| Compound | Space group | Case | measured | Method | Remark | Result |
|---|---|---|---|---|---|---|
| cubic intermetallic CoPdAgIn | F-43m, No. 216 | under 4 GPa | - | PET-OMat-S (machine-learned potential) | without LO-TO splitting | ω_max(Γ) 178 cm^-1 |
| trigonal Ba₂NbSbTe₆ | P-3m1, No. 164 | - | - | GGA-PBEsol | - | volume 33 Å3/atom |
| hexagonal niobium(III) nitride | P6₃mc, No. 186 | - | NbN (hexagonal epsilon-NbN, P63/mmc): Poisson's ratio = 0.272 (ceramic, 300 K, ultrasonic interferometry); NbN (phase not stated): shear modulus = 156 GPa (isotropic average); NbN (ε, hexagonal, P63/mmc): Young's modulus = 480 GPa | GGA-PBE | - | DOS near EF (about ±0.2 eV) 0.299 states/eV per atom; avg. Fermi velocity vF 3.185 10⁵ m/s; polycrystalline shear modulus in the Voigt-Reuss-Hill approximation 49.56 GPa; Hill Young's modulus EH 138.5 GPa; energy per atom referenced to the WC-type structure 381.9 meV atom⁻¹; ν_VRH 0.398 |
| ThCu2Ge2 | P4/nmm | - | - | GGA-PBEsol | - | enthalpy of formation -0.5 eV per atom |
| HfV2GeO8 | P-4m2 | - | - | GGA-PBEsol | - | enthalpy of formation -2.4 eV per atom |
| anatase titanium(IV) oxide | I4₁/amd, No. 141 | -2.25% strain along [001], no Poisson relaxation | unstrained TiO2 (anatase, I41/amd): highest zone-centre phonon = 639 cm⁻¹ (powder, Raman) | PET-OMat-S (machine-learned potential) | without LO-TO splitting | ω_max(Γ) 614 cm^-1 |
| rhombohedral Ge₃N₂ | R3m, No. 160 | - | - | PET-OMat-S (machine-learned potential) | - | volume 14 Å3/atom |
| monoclinic As₄Ga₅Sb | Cm, No. 8 | +3% uniaxial deformation along [010] | - | GGA-PBEsol | - | volume 24 Å3/atom |
| trigonal Mo₄SSe₇ | P3m1, No. 156 | +2% equibiaxial strain in (0001) | - | r2SCAN+D3(BJ) | - | out-of-plane strain ε⊥ for the (0001) orientation -0.796 % |
| orthorhombic tantalum titanium oxide (TaTi₃O₈) | C222, No. 21 | - | - | DFT-LDA | doubtful: it includes the strain energy of another functional's geometry | enthalpy of formation -3.4 eV per atom |
| ZnGaAlO4 | R3m | +1.12% shear strain between [11-20] and [1-100] | - | DFT-LDA | - | ΔE vs. the undeformed cell 0.189 meV atom⁻¹; shearing stress 0.533 GPa |
| orthorhombic hafnium tantalum niobium nitride (HfTaNbN₃) | Imm2, No. 44 | under 16 GPa | - | PET-OMat-S (machine-learned potential) | - | volume 11 Å3/atom |